GGA-PBEsol gives tetragonal InTlSe2 a theoretical energy band gap of 0.40 eV. In the lab, it shows a band gap of 1.18 eV (300 K, optical absorption edge).
GGA-PBE gives fcc Ti an average DOS within approximately ±0.2 eV of the Fermi level of 1.728 states/eV per atom and a mean magnitude of the group velocity on the Fermi surface of 3.374 10⁵ m/s.
LDA predicts that ordered RuGe0.5Si0.5 [P21, no. 4] (remark: doubtful: the gap is so narrow that the bands may be crossed or inverted) has a theoretical lowest direct band-gap energy E_dir of 0.256 eV. Experiment gives RuGe0.5Si0.5 (alloy, P213) a band gap of 0.2 eV (electrical transport).
GGA-PBEsol gives a neutral vacant Zn site (site 2 of 2) in ordered Cd0.5Zn0.5S [P3m1, no. 156] (32-atom supercell, referenced to the pure elements) an E_form of 4.02 eV.
r²SCAN gives a (11-20)-oriented AgCaAs surface [P63/mmc, no. 194] (11.1 Å slab) an electron affinity χ of 3.94 eV.
GGA-PBE predicts that a (110)-oriented cubic BAs surface [F-43m, no. 216] (15.3 Å slab) has an average nearest-neighbour interatomic distance of 2.060 angstrom, a z_max − z_min of the slab's atomic positions of 13.94 angstrom and a shortest nearest-neighbor distance of 2.008 angstrom.
LDA predicts that a (110)-oriented film of Al2CuAg (about 8 Å thick, with palladium in place of the outermost silver) (remark: doubtful) has an average DOS within approximately ±0.2 eV of the Fermi level of 0.326 states/eV per atom.
GGA-PBE predicts that CdPbTeSO6 [Pm, no. 6] (remark: doubtful: it includes the strain energy of another functional's geometry) has a ΔH_mix relative to PbCdS2O6 (Pm) and PbCdTe2O6 (Pm) of 4.626 meV per atom.
LAK gives a neutral Te vacancy in alpha-GeTe [R3m] (under +1% of biaxial strain in the (0001) plane, 32-atom cell, Te-rich) (remark: doubtful: it includes the strain energy of another functional's geometry) an E_form of 1.22 eV.
PET-OMAD-S+D3(BJ) (machine-learned potential) predicts that a sheet of ZrNCl [R-3m] (2 layers) has a cleavage energy of 0.45 J m⁻².
BLYP gives a (11-20)-oriented Ag3Au surface [R-3m, no. 166] (5.7 Å slab) a theoretical energy band gap of 0.00 eV.
PET-OMAD-S (machine-learned potential) gives a (001)-oriented Na4OBr2 surface [I4/mmm, no. 139] (14.5 Å slab) a surface energy per unit area of 0.17 J m⁻².
GGA-PBEsol predicts that cubic GaAs has a volume of 23.0 Å³ per atom. Measurements on it find a volume of 22.59 Å³/atom (diffraction).
SevenNet-0 (machine-learned potential) predicts that CoMoSi [F-43m, no. 216] has a volume of 14.1 Å³ per atom.
rigid-ion Morse (force field) predicts that SnZrTiSiO8 [P-1, no. 2] has a Voigt–Reuss–Hill shear modulus of 122.2 GPa, a Young's modulus (Voigt–Reuss–Hill average) of 315.5 GPa, a maximum zone-centre vibrational frequency of the computational cell of 930.9 cm-1, a VRH Poisson's ratio of 0.291, a longitudinal sound velocity v_l (polycrystalline) of 8.855 km/s and a polycrystalline shear wave velocity of 4.808 km/s.
r²SCAN predicts that CuSr2AsO6 [Fm-3m, no. 225] has an average DOS within approximately ±0.4 eV of the Fermi level of 0.465 states/eV per atom.
CHGNet 0.3.0+D3(BJ) (machine-learned potential) predicts that alpha-Ga2O3 [R-3c] has a volume of 9.9 Å³ per atom. As measured, Ga2O3 (C2/m) has a volume of 10.44 Å³/atom (273 K, diffraction).
r²SCAN predicts that the (010) surface of Ta2Nb2CN3 [C2/m] (6.0 Å film) has a vacuum work function of 4.08 eV.
GGA-PBEsol predicts that a (0001) film of Mo3Sn (about 9 Å thick, with Si for the outermost Sn) has a vacuum work function of 4.82 eV.
GGA-PBE gives a (010)-oriented WGeSi surface [Cmmm, no. 65] (16.2 Å slab) an average DOS within approximately ±0.2 eV of the Fermi level of 0.402 states/eV per atom.
GGA-PBEsol predicts that AlScYLaO6 [I-4, no. 82] has a ΔH_mix relative to LaYAl2O6 (I-42m) and LaYSc2O6 (I-42m) of -2.204 meV per atom.
PET-OMAD-S (machine-learned potential) gives the (11-20) surface of PbSnSSe [R3m] (4.3 Å film) a surface energy per unit area of 0.23 J m⁻².
GGA-PBE predicts that a (0001)-oriented BiAlV surface [P3112, no. 151] (12.1 Å slab) (remark: doubtful) has a surface energy per unit area of 0.62 J m⁻².
PBE+D3(BJ) gives a neutral vacant P site (6-fold site) in P4Te3 [R-3m, no. 166] (Te-rich environment, 28 atoms per supercell) an E_form of -0.14 eV.